[HSE06 hybrid DFT] perovskite CaCsCl3: theoretical band gap = 6.85 eV
[HSE06 hybrid DFT] triclinic MoMg7Li8Rb8O16 [P1]: theoretical band gap = 1.41 eV
[an optimally tuned hybrid with spin-orbit coupling] cubic ordered ZnSe0.75S0.25 [P-43m]: theoretical band gap = 3.04 eV
[r²SCANh] Cu16Hg7Ge9S32 [Cm], no spin: theoretical band gap = 1.25 eV
[PBE0] Ba15YbO4F24 [Cm]: theoretical band gap = 2.39 eV
[r2SCAN meta-GGA] La2NiZn [P21/m]: theoretical band gap = 0.00 eV
[an optimally tuned hybrid with spin-orbit coupling] monoclinic Nb4Ag2O11 [Cc]: theoretical band gap = 4.90 eV; vs experiment: Nb4Ag2O11 (R3c): band gap 3.1 eV
[r²SCAN+rVV10] rhombohedral InPrTe2 [R-3m] (remark: 4f levels left out): theoretical band gap = 0.00 eV